Calculated properties

[r2SCAN] triclinic CuWO4 in P-1, +2.4% biaxial strain in the (001) plane: cell volume per atom = 11.4 Å3/atom [experimental value: unstrained CuWO4 (P-1): volume = 11.02 Å³/atom (diffraction)]
[PBEsol] Si7Ge2Sn5 in R3m, at 1 GPa: cell volume per atom = 24.9 Å3/atom
[PBEsol] InGaTeS₅ in P1, No. 1: cell volume per atom = 26.2 Å3/atom
[PBEsol] RbKH₂S₂O₆ in P1, No. 1, -3% uniaxial strain along [001]: cell volume per atom = 13.9 Å3/atom
[PET-OMat-S (machine-learned potential)] PdAu₆ in R-3m, No. 166: cell volume per atom = 17.6 Å3/atom
[r2SCAN+rVV10] Co₃CuIn₄ in P3m1, No. 156: cell volume per atom = 17.5 Å3/atom
[r2SCAN+rVV10] Pt₃GeS₄ in Pmm2, No. 25: cell volume per atom = 18.9 Å3/atom
[r2SCAN] Ag₂CdSiTe₄ in Ama2, No. 40: cell volume per atom = 31.8 Å3/atom
[MACE-MPA-0 (machine-learned potential)] Ca₃ScNSb₂ in Immm, No. 71, +0.5% uniaxial strain along [010]: cell volume per atom = 24.6 Å3/atom
[HSE06] TaRh₂Al in P4/mmm, No. 123, -3% uniaxial strain along [110]: cell volume per atom = 14.1 Å3/atom
[r2SCAN+D3(BJ)] C₁₈H₁₀F₃NO₆S₄ in P-1, No. 2, at 1 GPa (remark: doubtful: the cell isn't fully relaxed): cell volume per atom = 10.8 Å3/atom [experimental value: C18H10F3NO6S4 (P-1) at ambient pressure: volume = 11.74 Å³/atom (300 K, diffraction)]
[PBEsol] CdY in Pm-3m, No. 221: cell volume per atom = 25.0 Å3/atom [experimental value: volume = 25.72 Å³/atom (diffraction)]